Simulation summary

Calculations on Lu2PdAg in P4/mmm, No. 123 with PBEsol+DMFT yield a long-time d-shell moment in the paramagnet (maximum over sites) of 0.000 Bohr magnetons, a maximum equal-time d-shell moment of 0.772 Bohr magnetons and a quasiparticle mass enhancement factor m*/mb of 1.004.

With DFT (PBEsol), we obtain for CaSc2TiO6 in R3, No. 146 a mean atomic volume of 11.7 Å^3/atom.

With mBEEF, we obtain for K2PCl5 in I4mm an enthalpy of formation of -1.44 eV/atom.

Calculations on FrRb2Ag3Bi2 in R-3m with MS0 yield a hole conductivity effective mass (directional harmonic mean) of 0.527 m_e.

Calculations on CaCd2In in Fm-3m, No. 225 (in the CaAg2In lattice) with DFT-LDA yield a N(E) within ~0.2 eV of EF of 0.314 states/eV per atom.

Calculations on Sr5Se4Te in Immm (+3.6% uniaxial strain along [001], other dimensions held) with r2SCAN meta-GGA (remark: without LO-TO splitting) yield a highest-frequency Γ mode without LO–TO splitting of 169 cm⁻¹.

With HSE06 hybrid DFT, we obtain for MgScS2 in R-3m, No. 166 a mean atomic volume of 17.5 Å^3/atom.

With PET-MAD-S 1.6 (machine-learned potential), we obtain for Cs3RhF6 in R-3, No. 148 an elastic constant C44 of 15.62 GPa, a Voigt-Reuss-Hill Poisson ratio ν_VRH of 0.380, a longitudinal wave speed cL in a polycrystal of 3.132 km s⁻¹, a polycrystalline shear wave velocity of 1.376 km s⁻¹ and a θD from the mean sound velocity of 167.0 K.

With r2SCAN meta-GGA, we obtain for Ga2B2As3Sb in Cm, No. 8 an enthalpy of formation of -0.02 eV/atom.

With DFT (PBEsol), we obtain for RbNa2CuO2 in I4mm (remark: doubtful) a hole conductivity effective mass (directional harmonic mean) of 2.784 m_e.

With r2SCAN meta-GGA, we obtain for BaSr3Ga4In4 in Pm, No. 6 a N(E) within ~0.4 eV of EF of 0.287 states/eV per atom.

Calculations on Rb2NbSeCl5 in I4mm, No. 107 (pressure: 6 GPa) with r2SCAN meta-GGA yield a (V − V0)/V0 of -18.78 %.

Measurements on CaF2 (Fm-3m) find a volume of 13.59 Å³/atom (298 K, diffraction). With MS-PBEl, we obtain for fluorite CaF2 (starting from the Immm structure) a mean atomic volume of 14.2 Å^3/atom.

With r2SCAN meta-GGA, we obtain for MnGaAl2 in I4/mmm, No. 139 a magnetic moment of 0.60 μB per atom.

With r2SCAN+rVV10, we obtain for MnNi7 in Fm-3m, No. 225 a mean atomic volume of 10.7 Å^3/atom.

Calculations on Ga4BAs5 in R3m, No. 160 with DFT (PBEsol) yield an enthalpy of formation of -0.13 eV/atom.